First-principles data

formula	space group	method	calculated electronic band gap [eV]	experiment
Mg4HgAl2Te8	I-4m2	HSE06	1.77	-
Cr4Mn3AlB16	P3m1	revTPSS	0.00	-
TiTaVC$_2$ (titanium tantalum vanadium carbide)	R3m	r2SCAN	0.00	-
tellurium trioxide	P$\bar{3}$1c	G0W0 with spin-orbit coupling	2.89	TeO3 (R-3c): optical gap = 3.1 eV (at an unstated temperature, by diffuse reflectance)